DFT results

| compound | space group | system | functional | result | experimental value |
|---|---|---|---|---|---|
| V2Fe3Al | P4/mmm | - | PBEsol | C13 152.7 GPa; C33 377.6 GPa; C44 112.0 GPa; maximum site-projected spin moment 0.842 Bohr magnetons; polycrystalline Poisson's ratio ν (Hill average) 0.288; polycrystalline longitudinal sound velocity 7.252 km/s | - |
| chalcopyrite GaAlN₂ | - | -2.25% equibiaxial strain in (001), other strain components zero | DD-r2SCANH | computed band-gap energy 5.28 eV | - |
| zinc-blende ZnTe | - | -0.8% uniaxial deformation along [111] | PBEsol+D3(BJ) | atomic volume 26.7 A^3/atom | unstrained ZnTe (F-43m): volume = 28.08 Å³/atom (diffraction) |
| Sc₂Hf₂O₇ | C2/m | - | MACE-MPA-0 (machine-learned potential) | lowest zone-center optical phonon frequency (negative if imaginary) 57.27 cm-1 | - |
| Ca₂Zn₃CdSe₄Te₂ | P1 | - | DD-RSH-CAM+SOC | computed band-gap energy 2.27 eV | - |
| Co₆ZnGaSi₄ | P6/mmm | - | PBEsol | bulk modulus B 188 GPa | - |
| YLaPdCu | F-43m | - | HSE06 | computed band-gap energy 0.00 eV | - |
| SrCdC₂N₄ | Cmcm | - | r2SCAN | mass per unit volume 3.603 g/cm^3; mean nearest-neighbour distance 1.509 Å; lattice constant a 3.788 Å; b-axis lattice constant 20.32 Å; c 6.706 Å; mean Cd–neighbor distance (4 nearest neighbors) 2.207 Å | - |
| MgLaPt₂Al₂ | P3̄m1 | - | PBEsol | atomic volume 19.3 A^3/atom | - |
| RhAg | Pm3̄m | - | optB88-vdW | computed band-gap energy 0.00 eV | - |
| LiLuS₂ | R3̄m | - | PBEsol | ΔEf -1.87 eV atom⁻¹ | - |
| CO₂ | C2/c | - | optB88-vdW | atomic volume 14.8 A^3/atom | CO2 (Pa-3): volume = 14.82 Å³/atom (150 K, diffraction) |
| BaCu2SiS4 | I-42m | - | LDA | elastic-constant Debye temperature TD 267.7 K | - |
| SrCa3S4 | P4/mmm | +1.5% uniaxial strain along [110] | r2SCAN | strain energy 1.997 meV atom⁻¹; tension-positive uniaxial stress 1.698 GPa | - |
| InGa₂AlSb₄ | P3m1 | - | PBEsol | atomic volume 30.2 A^3/atom | - |
| ZrPdCuSn | F4̄3m | - | PBEsol | computed band-gap energy 0.00 eV | - |